tetragonal Hf4N3 [No. 139] was studied in r2SCAN+D3(BJ), where its computed E_g equals 0.0 eV. vacancy-ordered double perovskite cesium hexachlorostannate (110) (t_film = 11.0 Å) was studied in HSE06@PBE, where its computed E_g equals 4.1 eV. In experiments on bulk Cs2SnCl6 (vacancy-ordered double perovskite, Fm-3m), the band gap is 3.9 eV. Ag2SeO4 [Fddd] was studied in B3LYP, where its computed E_g equals 2.4 eV. The (11-20) surface of Pb2SeTe [R-3m] (8.9 Å film) was studied in revTPSS, where its computed E_g equals 1.0 eV. Measurements on bulk PbSe0.5Te0.5 (alloy, Fm-3m) find a band gap of 0.3 eV (300 K, optical gap). tetragonal ordered Cs0.5Li0.5Br [No. 129] was studied in HSE06+D3(BJ), where its computed E_g equals 5.3 eV. Within MS2, the (001) surface of rock-salt NaCl [Fm-3m] (14.0 Å film) is found to have a computed E_g of 5.8 eV. In the lab, bulk NaCl (Fm-3m) shows a band gap of 8.75 eV. rhombohedral AlGaMgO4 (11-20) [No. 160] (t_film = 6.3 Å) was studied in HSEsol, where its computed E_g equals 4.0 eV. Within DFT (PBEsol), the (110) surface of TaAs2 [C2/m] (9.5 Å film) is found to have a computed E_g of 0.0 eV.